Computed values

Pt2Mo [Immm] by MS-PBEl → volume per atom 14.9 Å^3/atom; vs measured: volume = 14.77 Å³/atom (diffraction)
WMoTiO9 [P4mm] by SevenNet-l3i5 (machine-learned potential) → volume per atom 14.7 Å^3/atom
Au2Cu3Pd3 [Cmmm], +1% biaxial strain in the (001) plane by WC → volume per atom 14.2 Å^3/atom
ZnPd3Sr2Ge4 [P-4m2], -0.5% uniaxial strain along [001] by DFT-PBEsol → volume per atom 19.4 Å^3/atom
SnGaInZnN4 [Aem2], Cm order with 100% unlike pairs by PET-OMat-S (machine-learned potential) → volume per atom 13.9 Å^3/atom
C12H12CrO6 [R3] by r²SCAN+rVV10 → volume per atom 9.5 Å^3/atom; vs measured: volume = 10.30 Å³/atom (293 K, diffraction)
α-N [Pa-3], started as P213 by DFT (LDA) → volume per atom 17.1 Å^3/atom
NiGeO3 [R-3] by SevenNet-0 (machine-learned potential) → volume per atom 10.0 Å^3/atom
NiPd2PtGe4 [Pm] by PET-OMat-S (machine-learned potential) → volume per atom 16.0 Å^3/atom
NiRh2Ge3 [P-3m1] by DFT-PBEsol → volume per atom 13.6 Å^3/atom
Hf2Te [C2/m], +3% biaxial strain in the (001) plane by DFT-HSE06 → volume per atom 25.0 Å^3/atom
Mn2BaGe2 [I4/mmm], spins alternating (100) planes by DFT-r2SCAN → volume per atom 22.2 Å^3/atom
GaNF [C2/m] by rVV10 → volume per atom 18.9 Å^3/atom
S [P-1], at 0.5 GPa by PET-OMat-S+D3(BJ) (machine-learned potential) → volume per atom 24.5 Å^3/atom; vs measured: S (Fddd) at ambient pressure: volume = 25.76 Å³/atom (298 K, diffraction)
Hf2SSe3 [P3m1], -1% biaxial strain in the (0001) plane by r²SCAN+D3(BJ) → volume per atom 24.0 Å^3/atom
TaMo2WO8 [P2/m] by PET-MAD-S 1.6 (machine-learned potential) → volume per atom 11.2 Å^3/atom
chalcopyrite MgSiP2 by DFT-r2SCAN → volume per atom 20.8 Å^3/atom; vs measured: volume = 20.65 Å³/atom (diffraction)
In4Pd2Sc3 [P-6] by DFT-PBEsol → volume per atom 19.9 Å^3/atom
Ni3B2 [Immm], -2% uniaxial strain along [001] by PET-OMat-S (machine-learned potential) → volume per atom 8.5 Å^3/atom
Mo3W4 [I4/mmm], +1% uniaxial strain along [110] by EAM (force field) → volume per atom 15.9 Å^3/atom
NiCuO2 [I4_122], +1% biaxial strain in the (100) plane by DFT-PBEsol → volume per atom 10.1 Å^3/atom
Zr2PdSi2 [Immm], at 4.5 GPa by DFT-r2SCAN → volume per atom 16.6 Å^3/atom
CuCd2GaTe4 [I-42m] by HSE03 → volume per atom 31.5 Å^3/atom
CsIBr [Cm], Cm order with 100% unlike pairs by MACE-MPA-0 (machine-learned potential) → volume per atom 55.9 Å^3/atom
Bi2Zn2KCs [P-3m1] by PBEsol+D3 → volume per atom 34.7 Å^3/atom
CoErC [P4_2/mmc], -1.6% uniaxial strain along [100] by DFT-r2SCAN (remark: doubtful: the cells may be in different spin or electronic states, so their differences needn't come from the stated change) → volume per atom 14.5 Å^3/atom
TiPd2NiGe2 [P-4m2] by PET-OMat-S (machine-learned potential) → volume per atom 15.3 Å^3/atom
Cu2Ca2AsSb [Ama2] by DFT-PBEsol → volume per atom 20.9 Å^3/atom
Sc2Nb2Fe2SiGe3 [Cm] by DFT-HSE06 → volume per atom 15.7 Å^3/atom
Sn2Mo5V [P-4m2] by DFT-PBEsol → volume per atom 16.0 Å^3/atom
In4AuPdLa12 [P-62m], -0.75% biaxial strain in the (0001) plane by PET-OMat-S (machine-learned potential) → volume per atom 32.3 Å^3/atom
RuTa8 [I4/mmm], +1.5% biaxial strain in the (100) plane by PET-OMAD-S (machine-learned potential) → volume per atom 17.3 Å^3/atom